Calculated properties

Crystal  Symmetry  Case  Method  Remark  Result  lab value
CsPbAlCl6  P312, no. 149  -  mBJ  doubtful  hole effective mass mh* harmonically averaged over directions 8.785 mₑ  -
anatase (titanium dioxide)  -  applied [001]–[100] shear of +1.5%  DD-r²SCANH  -  calculated Eg (direct) 4.293 eV  unstrained TiO2 (anatase, I41/amd): smallest direct gap = 3.98 eV (experiment quoted from earlier work)
Y2ScSi6  P6/mmm, no. 191  -  r2SCAN meta-GGA  -  E_form -0.49 eV atom⁻¹  -
ordered Ca2ZnSb0.5As0.5Bi  Cm, no. 8  -  PBE0  -  calculated band-gap energy 1.35 eV  -
Ge3Si2  Imm2  -  r2SCAN meta-GGA  without LO-TO splitting  highest optical phonon frequency at Γ 476 cm-1  -
SrLaAgAl  F-43m, no. 216  -  HSE06 hybrid DFT  -  K0 41 GPa  -
SrRhAl4Si2  P4/mmm, no. 123  -  r2SCAN meta-GGA  -  volume per atom 18.4 Å3/atom  -
LiNbRhTl  F-43m, no. 216  -  DFT (PBEsol)  -  hole effective mass mh* harmonically averaged over directions 0.301 mₑ; shear modulus (VRH average) 57.59 GPa; E_Hill 153.2 GPa; stiffness matrix element C11 198.7 GPa; stiffness matrix element C12 126.8 GPa  -
MgZnS2  P3m1  +2.4% biaxial strain in the (0001) plane  r2SCAN meta-GGA  -  strain-induced change in total energy 8.873 meV per atom; average in-plane stress (tensile positive) 2.764 GPa  -
ordered HfSn0.5Si0.5O4  I-4m2, no. 119  -  r2SCAN meta-GGA  doubtful  hole effective mass mh* harmonically averaged over directions 3.716 mₑ  -
Y2MoO6  I-42m, no. 121  -  vdW-DF-cx  -  calculated band-gap energy 3.66 eV  -
SbO2At  Cmcm  +2% biaxial strain in the (001) plane  optB88-vdW  doubtful: it relaxed to a cell whose proportions differ from the given one's by over 8%  volume per atom 24.5 Å3/atom  -
LiAgAl2S4  I-42m  -  PET-OMat-S (machine-learned potential)  -  volume per atom 20.7 Å3/atom  -
cesium auride oxide (Cs3AuO)  Pm-3m, no. 221  -  TASK  -  calculated Eg (direct) 1.289 eV  -
Ba6Se3TeS2  C2/m  -  AM05  doubtful  hole effective mass mh* harmonically averaged over directions 0.522 mₑ  -
Ti2Re  P-3m1, no. 164  -  SCAN  doubtful: it includes the strain energy of another functional's geometry  E_form -0.39 eV atom⁻¹  -
Cs3SO4H  P-43m, no. 215  -  vdW-DF2  -  stiffness matrix element C44 13.78 GPa; Voigt-Reuss-Hill Poisson ratio ν_VRH 0.298; aggregate compressional wave velocity VP 3.505 km s⁻¹; transverse elastic wave velocity in the polycrystal 1.880 km s⁻¹; Debye temperature from elastic wave velocities 216.4 K  -
TaCu3  P4/mmm, no. 123  using the FeCu3 cell parameters  r2SCAN meta-GGA  -  mean density of states in a window of roughly ±0.4 eV centred on EF 1.196 states/eV per atom; highest phonon frequency at q = 0 for the cell used in the calculation 254.6 cm-1  -
W2IrNi  Pmm2, no. 25  -  DFT (PBEsol)  -  bulk resistivity at room temperature 14.8 μΩ-cm  -
ZrCuNi3Ga  R3m  -  r²SCAN+rVV10  -  calculated band-gap energy 0.00 eV  -
HfCo2Cu  P4/mmm, no. 123  -  r2SCAN meta-GGA  -  net magnetization 0.21 Bohr magnetons per atom  -
Cd6Te5Se  Cm, no. 8  -  HSE06 hybrid DFT  -  avg. distance from Cd to its 4 NNs 2.813 Å  -
ordered BiSbS1.5Te1.5  R-3m, no. 166  -  rVV10  -  volume per atom 30.2 Å3/atom  -
TiNi4  I4/m  -  r²SCAN+rVV10  -  mean density of states in a window of roughly ±0.4 eV centred on EF 1.196 states/eV per atom  -
Pb2MgSn3Se6  C2/m  -  MACE-MPA-0 (machine-learned potential)  -  E_form -0.59 eV atom⁻¹  -
BaMg2Cu2  I4/mmm  +1.5% uniaxial strain along [001]  r2SCAN meta-GGA  -  lowest ω_opt(Γ) (< 0 if imaginary) 95.38 cm-1  -
Mg4ScAg  P4/mmm, no. 123  -  PET-MAD-S 1.6 (machine-learned potential)  -  K0 48 GPa  -
ordered Cd0.25Hg0.25Zn0.5Se  I-4, no. 82  -  PET-OMAD-S (machine-learned potential)  -  E_form -0.52 eV atom⁻¹  -
silicon carbide (SiC)  P-6m2, no. 187  P = 2 GPa  rev-vdW-DF2  -  calculated Eg (direct) 1.725 eV  SiC (cubic, F-43m) at ambient pressure: smallest direct gap = 6.0 eV (300 K)
TaW2MoAs4  Amm2, no. 38  -  DFT (PBEsol)  -  E_form -0.20 eV atom⁻¹  -
ZrRh2Cu  Fm-3m, no. 225  -  PBEsol+DMFT  -  highest long-lived on-site d-electron moment in the paramagnetic (PM) phase 0.062 Bohr magnetons; maximum instantaneous local moment of a d shell 1.177 Bohr magnetons; mass enhancement factor 1.081  -
Hf2NbSe2Te4  P3m1, no. 156  -  PBEsol+DMFT  -  highest long-lived on-site d-electron moment in the paramagnetic (PM) phase 0.298 Bohr magnetons; maximum instantaneous local moment of a d shell 1.787 Bohr magnetons; mass enhancement factor 1.134  -